| formula | space group | system | functional | V/N [Å³/atom] | lab value |
|---|---|---|---|---|---|
| Ga$_{3}$PAsSb | P3m1 | P3m1 order with 8% unlike pairs | PBEsol | 23.7 | - |
| hafnium pentatelluride | Cmcm | - | r²SCAN+D3(BJ) | 33.5 | volume 32.95 Å³/atom (diffraction) |
| PbCo$_{2}$F$_{6}$ | P$\bar{3}$1m | - | r2SCAN | 14.5 | - |
| BaNa$_{4}$Y$_{4}$ | I4/mmm | - | PBEsol | 34.0 | - |
| RhPtAgAl | F-43m | at 15 GPa | TM | 14.0 | - |
| Ti3Sn | Pm-3m | -0.8% biaxial strain in the (001) plane | vdW-DF2 | 18.9 | - |
| K$_{3}$Mg$_{2}$F$_{7}$ | I4/mmm | - | PBEsol | 13.9 | - |
| Mn2Ir | C2/m | - | PBEsol | 11.6 | - |
| Rb$_{2}$CaMgAs$_{2}$ | P$\bar{4}$m2 | - | r2SCAN | 31.7 | - |
| YLuCl$_{2}$Br$_{4}$ | C2 | +0.75% biaxial strain in the (001) plane | rev-vdW-DF2 | 32.9 | - |
| InAlPAs | I41md | - | MS-PBEl | 20.0 | - |
| BeCd$_{6}$S$_{7}$ | R3m | - | r2SCAN | 23.9 | - |
| bismuth niobate | Cmc2$_{1}$ | - | r2SCAN | 13.9 | BiNbO4 (P-1): volume 13.55 Å³/atom (diffraction) |
| calcium thiosilicate | P2$_{1}$/m | - | r2SCAN | 22.3 | - |
| ordered Sn$_{0.125}$Ge$_{0.25}$Si$_{0.625}$ | Pmm2 | - | r²SCAN+rVV10 | 22.3 | - |
| Ga$_{3}$Al$_{3}$P$_{4}$As$_{2}$ | P3m1 | - | Hartree-Fock | 22.1 | - |